Formula; Symmetry; Case; Theory; Volume [Å³/atom]; measured
orthorhombic Li2SiO3 (dilithium metasilicate); Cmc2_1; -3.6% (001) biaxial strain; rev-vdW-DF2; 9; unstrained Li2SiO3 (Cmc21): volume = 9.84 Å³/atom (diffraction)
monoclinic Hf2ZrNiSi4; Pm; -; GGA-PBE; 17; -
monoclinic In2GeSiO7; Cm; -; GGA-PBEsol; 12; -
monoclinic Rb2MoO4 (dirubidium molybdate); C2/m; -; PET-OMAD-S (machine-learned potential); 20; volume = 20.24 Å³/atom (diffraction)
monoclinic ordered In0.25Ga0.75N; Cm; +1% (100) biaxial strain; CHGNet 0.3.0 (machine-learned potential); 13; -
LiBaAs; P-6m2; -; PET-MAD-S 1.6 (machine-learned potential); 27; -
tetragonal ordered AlP0.5As0.5; P-4m2; -1.2% (001) biaxial strain; optB86b-vdW; 22; -
SnSi5; P-3m1; -; GFN1-xTB (tight binding); 23; -